Crystal  Symmetry  Case  lab value  Theory  Remark  Result
L12 AlNi₃  -  -  -  r²SCAN+D3  -  atomic volume 10.8 Å³/atom
rock-salt MgS  Fm-3m  -  formation enthalpy -346 kJ/mol (298.15 K)  r²SCAN  -  E_form -1.68 eV/atom
B2 RhHo  -  -  a = 3.377 Å (CsCl type, 298 K)  optB86b-vdW  -  cell length a 3.377 Å
Cs₃As  P6₃cm  -  -  HSEsol  -  E_form -0.34 eV/atom
CoP3  Im-3  -  bulk modulus 152 GPa (skutterudite)  rev-vdW-DF2  -  B0 152 GPa
Hg₃Tl₂Se₄  C2/c  -  -  PBE  -  cell length a 12.617 Å; b-axis lattice constant 6.976 Å; unit-cell parameter c 14.153 Å; beta 113.37 °
Na2In2GeS6  Cc  on the r2SCAN+rVV10 structure  band gap 3.17 eV (powder, 298 K, UV-vis diffuse reflectance)  DD-r²SCANH with spin-orbit coupling  -  calculated direct band gap 4.18 eV
Ti₅Sr₂Ba₃O₁₅  C2/m  -  -  HSE06  -  E_form -3.24 eV/atom
Nb₂CoO₆  Pbcn  -  volume 11.32 Å³/atom (diffraction)  r²SCAN+D3  -  atomic volume 11.2 Å³/atom
1T-TiS2  P-3m1  -  cohesive energy 4.94 eV per atom (heats of formation)  r²SCAN+rVV10  -  energy required to separate the solid into free neutral atoms 5.20 eV/atom
rock-salt YSb  -  -  -  vdW-DF3-opt2  -  elastic stiffness constant C33 167 GPa; elastic stiffness constant C44 24.6 GPa; elastic stiffness constant C66 24.6 GPa
HgIn2Te4  I-42m  -  band gap 0.9 eV (defect stannite, single crystal, 300 K, direct, E perpendicular to c, electroreflectance)  LDA  -  calculated direct band gap 0.35 eV
WEuO₄  I4₁/a  -  -  revPBE+D3  D3 may have made this false  magnetization M 1.17 μ_B/atom
palmierite-type Sr₃P₂O₈  -  -  -  B3LYP  -  calculated direct band gap 7.77 eV
chalcopyrite CdGeAs₂  -  -  bulk modulus 69.7 GPa  revPBE  -  B0 48 GPa
ferruccite (NaBF₄)  Cmcm  -  a = 6.837, b = 6.262, c = 6.792 Å (diffraction, on the paper's own axes)  revTPSS  -  cell length a 6.986 Å; b-axis lattice constant 6.309 Å; unit-cell parameter c 6.968 Å